Calculations on zinc-blende CoN with DFT (PBE) (remark: doubtful) yield a formation energy of 0.15 eV/atom. Calculations on a D0a Ni3Ta(100) slab (t_film = 4.2 Å) with DFT (PBE) yield a nearest-neighbor distance averaged over all atoms of 2.455 Å, a geometric slab thickness excluding atomic radii of 2.230 Å and a minimum atomic pair distance r_min of 2.452 Å. Calculations on the (10-10) surface of PdNiSi in P-62m (10.7 Å film) with DFT (PBE) yield a surface energy γ of 1.70 J m-2. With HSEsol, we obtain for NaLi2Sc3N3Cl3 in Cm a calculated energy band gap of 4.74 eV. With rev-vdW-DF2, we obtain for the (100) face of LiMgAs (lithium magnesium arsenide) in #129 (t_film = 7.9 Å) (remark: doubtful: the gap is so narrow that the bands may be crossed or inverted) a calculated smallest direct gap of 0.032 eV. With DFT (PBE), we obtain for the (010) face of PdNiTe4 (palladium nickel telluride) in #12 (t_film = 8.0 Å) a surface energy γ of 0.54 J m-2. With HSE06@PBE, we obtain for a sheet of HSnPO3 in #9 (1-layer slab) an E_vac − E_VBM of 6.84 eV. Calculations on a Sb atom occupying a Si lattice site (site 1 of 2) in GeSi3O8 in #5 (1 of 12 replaced) with DFT (r2SCAN) yield a total magnetic moment per cell of 1 Bohr magnetons and a largest single-site spin moment (m_max) of 0.203 Bohr magnetons. With DFT (PBEsol), we obtain for SnCd4SiO8 in #12 a formation energy of -1.53 eV/atom. When the (110) surface of GaSb (F-43m) is measured, the electron affinity is 4.06 eV (single crystal, (110) face, photoelectric threshold minus gap). With hybrid DFT (HSE06), we obtain for the (110) face of GaSb (gallium antimonide) (t_film = 13.2 Å) an EA of 3.89 eV. When the (111) surface of Pd (Fm-3m) is measured, the work function is 5.67 eV ((111) face, from a review of measurements). With DFT (r2SCAN), we obtain for a Pd(111) slab (t_film = 18.2 Å) a work function of 5.21 eV. Calculations on the (100) surface of InGaAs2 in Pmn21 (16.5 Å film) with PET-OMat-S (machine-learned potential) yield a surface energy γ of 0.38 J m-2. Calculations on a neutral Ga self-interstitial in Ga3AlN4 (gallium aluminum nitride) in #156 (32-atom supercell, referenced to the pure elements) with DFT (PBE) yield an E_f of 9.08 eV. Calculations on a P atom occupying a S lattice site in a sheet of Pt3SSe5 (1 of 4 replaced) with DFT-LDA (remark: doubtful) yield an E_vac − E_VBM of 5.66 eV. Calculations on Pt2Ti2GeSi in #160 with GLLB-SC yield a conduction-band effective mass of 0.58 m₀. When SnO (P4/nmm) is measured, the band gap is 0.7 eV. With HSE06@PBE, we obtain for SnO (tin oxide) in #31 a calculated energy band gap of 2.04 eV. Calculations on CoNiBr4 in C2/m with rev-vdW-DF2 yield an atomic volume of 23.3 Å³/atom. With DFT (r2SCAN), we obtain for In2Ga2AsSc3N8 in Pm a density of states N(E) averaged over approximately EF ± 0.4 eV of 0.040 states/eV per atom. Calculations on the (100) surface of Bi2O2Te in I4/mmm (3.9 Å film) with DFT (PBE) yield an EA of 3.61 eV. With HSEsol, we obtain for a β-ThCl4(110) slab (t_film = 9.0 Å) a calculated smallest direct gap of 5.456 eV. Calculations on a neutral Ge vacancy in Si2CGe in P-4m2 (32-atom cell, from the pure elements) with PET-OMat-S (machine-learned potential) yield an E_f of -1.20 eV. Calculations on an intermetallic CoIr2(001) slab in #15 (t_film = 10.8 Å) with DFT (PBEsol) yield a surface energy γ of 2.55 J m-2. With DFT (PBE), we obtain for the (010) face of ZrP2 (zirconium phosphide) in #62 (t_film = 3.5 Å) a density of states N(E) averaged over approximately EF ± 0.2 eV of 0.388 states/eV per atom. Calculations on the (101) face of Nb4CoSi (niobium cobalt silicide) in #124 (t_film = 5.8 Å) with AM05 yield a work function of 3.65 eV.